DFT results

chromium (Im-3m, cubic)
functional: PBEsol
remark: doubtful
highest phonon frequency at q = 0 for the cell used in the calculation: 305.0 cm⁻¹
νH: 0.289
isotropic aggregate VP: 7.782 km/s
transverse acoustic velocity vT in polycrystalline form: 4.236 km/s
Debye temperature (elastic): 629.8 K
lab value: Poisson's ratio 0.21 (293 K), longitudinal speed of sound 6622 m/s, or 6.622 km/s (bcc, polycrystal), transverse speed of sound 4.03 km/s (polycrystal, 293 K), Debye temperature 630 K (compiled low-temperature limit)

AlB3N4 (P6_3mc, hexagonal)
functional: PBEsol
highest phonon frequency at q = 0 for the cell used in the calculation: 1046 cm⁻¹
mixing energy relative to AlN and BN in the P63mc structure: 218.5 meV/atom